Calculated properties

According to TM, a neutral missing Al atom (2-fold site) in BaPd2Al9 (space group P6/mmm, No. 191) (24 atoms per supercell) has a density of states within about 0.4 eV of the Fermi level of 0.265 states/eV per atom.
At the GGA-PBEsol level, Pb at the As position in Nb3AsTe3 (space group P63/m, No. 176) (1 out of 6) shows a density of states within about 0.4 eV of the Fermi level of 0.444 states/eV per atom.
At the HISS level, FeSi-type PtAl shows a density of states within about 0.4 eV of the Fermi level of 0.149 states/eV per atom.
According to rev-vdW-DF2, a Sr2Ni3(110) slab (space group Cmce, No. 64) (t_film = 4.5 Å) has a density of states within about 0.4 eV of the Fermi level of 1.646 states/eV per atom.
Experimentally, Co2FeSi (Fm-3m) has an ordered moment of 2.6 μB (L2_1 full Heusler, for Fe, 300 K, XMCD at L2). According to GGA-PBEsol, Co2FeSi (space group Fm-3m, No. 225) has a density of states within about 0.4 eV of the Fermi level of 1.128 states/eV per atom, a spin polarisation near the Fermi level of -67.04 % and a largest spin moment on one atom of 2.667 μB.
According to MS1, Rh substituting for Zr in Zr2Si (space group I4/mcm) (1 in 16) has a density of states within about 0.4 eV of the Fermi level of 0.596 states/eV per atom.
At the GGA-PBEsol level, Pt at the Ga position in D019 Fe3Ga (1 out of 6) shows a density of states within about 0.4 eV of the Fermi level of 1.016 states/eV per atom, a spin polarisation near the Fermi level of 10.23 %, a net spin moment of the cell of 35.06 μB and a largest spin moment on one atom of 2.096 μB.
According to HSE, LaTa2Ir2 (space group I4/mmm, No. 139) has a density of states within about 0.4 eV of the Fermi level of 0.506 states/eV per atom.
At the r²SCAN level, Na substituting for Hf in HfZrN2 (space group Pmmn) (1 in 8) shows a density of states within about 0.4 eV of the Fermi level of 0.247 states/eV per atom.
At the GGA-PBEsol level, PtCuAl6 (space group Pmmm, No. 47) shows a density of states within about 0.4 eV of the Fermi level of 0.358 states/eV per atom.
According to GGA-PBEsol, Mg at the Mn position in MnPd2Au (space group P4/mmm, No. 123) (Mg doping level: 25%) has a density of states within about 0.4 eV of the Fermi level of 0.502 states/eV per atom, a spin polarisation near the Fermi level of 9.55 %, a net spin moment of the cell of 12.87 μB and a largest spin moment on one atom of 3.979 μB.
According to WC, Pb at the Ni position in B20 NiSi (Pb doping level: 6.25%) has a density of states within about 0.4 eV of the Fermi level of 0.347 states/eV per atom.
According to OFR2, In at the Zn position (site 2 of 2) in Sr4Pd5Zn3 (space group P-6m2, No. 187) (1 out of 9) has a density of states within about 0.4 eV of the Fermi level of 0.407 states/eV per atom.
According to r²SCAN, ZrCo3B2 (space group R-3m, No. 166) has a density of states within about 0.4 eV of the Fermi level of 0.497 states/eV per atom.
According to HSE, BaCa2La3Ge3Sn3 (space group C2, No. 5) has a density of states within about 0.4 eV of the Fermi level of 0.535 states/eV per atom.
According to HSEsol, a neutral missing La atom (10-fold site) in La5Pd5Zn2 (space group C2/m, No. 12) (36 atoms per supercell) has a density of states within about 0.4 eV of the Fermi level of 0.561 states/eV per atom.
According to GGA-PBEsol, Ru3Co4Ge2Si2 (space group P3m1, No. 156) has a density of states within about 0.4 eV of the Fermi level of 1.003 states/eV per atom, a spin polarisation near the Fermi level of -11.52 % and a largest spin moment on one atom of 1.293 μB.
At the GGA-PBEsol level, a neutral missing Cr atom in Ta4WCr (space group P4/mmm, No. 123) (24 atoms per supercell) shows a density of states within about 0.4 eV of the Fermi level of 1.006 states/eV per atom.
According to SG4, Au5Ag4Zn4 (space group I4/m) has a density of states within about 0.4 eV of the Fermi level of 0.290 states/eV per atom.
At the GGA-PBEsol level, a neutral missing Ge atom in BaRh3Ge2 (space group Imma, No. 74) (36 atoms per supercell) shows a density of states within about 0.4 eV of the Fermi level of 0.451 states/eV per atom.
At the HISS level, Ba substituting for La in LaYbS3 (space group Cmcm) (1 in 6) shows a density of states within about 0.4 eV of the Fermi level of 0.544 states/eV per atom.
At the r²SCAN level, Te at the P position in Ta4CoP (space group P4/mcc, No. 124) (1 out of 4) shows a density of states within about 0.4 eV of the Fermi level of 0.625 states/eV per atom.
At the HSE level, a neutral missing Sc atom (site 3 of 6) in MgSc3N (space group P1, No. 1) (30 atoms per supercell) shows a density of states within about 0.4 eV of the Fermi level of 0.665 states/eV per atom.
According to GGA-PBEsol, Mn2FeGaC (space group P2/m, No. 10) (remark: doubtful: it relaxed to a cell whose proportions differ from the given one's by over 8%) has a density of states within about 0.4 eV of the Fermi level of 0.835 states/eV per atom, a spin polarisation near the Fermi level of -25.01 % and a largest spin moment on one atom of 1.212 μB.
According to optB88-vdW, Lu at the Y position in Y2Pt2Bi (space group P4/mbm, No. 127) (1 out of 12) (remark: doubtful) has a density of states within about 0.4 eV of the Fermi level of 0.423 states/eV per atom.
According to LDA, Be at the Al position in WAl12 (space group Im-3, No. 204) (Be doping level: 8.33%) has a density of states within about 0.4 eV of the Fermi level of 0.414 states/eV per atom.
At the HSE level, Hf3Zr9Mo3C13F2 (space group P1, No. 1) (near configuration) shows a density of states within about 0.4 eV of the Fermi level of 0.266 states/eV per atom.
At the r²SCAN level, Fe at the Pt position in Pt2NiCu9 (space group P-3m1, No. 164) (1 out of 6) shows a density of states within about 0.4 eV of the Fermi level of 0.529 states/eV per atom, a spin polarisation near the Fermi level of -21.04 %, a net spin moment of the cell of 3.964 μB and a largest spin moment on one atom of 3.215 μB.
According to r²SCAN+rVV10, Pt at the Ni position (site 1 of 3) in Ni5AuAgIn5 (space group Cm, No. 8) (1 out of 15) has a density of states within about 0.4 eV of the Fermi level of 0.448 states/eV per atom.
According to LDA, TaS2 (space group R-3m, No. 166) has a density of states within about 0.4 eV of the Fermi level of 0.460 states/eV per atom.
At the AM05 level, WAl3 (space group Pmm2, No. 25) shows a density of states within about 0.4 eV of the Fermi level of 0.345 states/eV per atom.
According to MGGAC, Zn substituting for Si in Ti5Si3 (space group P63/mcm) (1 in 18) has a density of states within about 0.4 eV of the Fermi level of 0.631 states/eV per atom.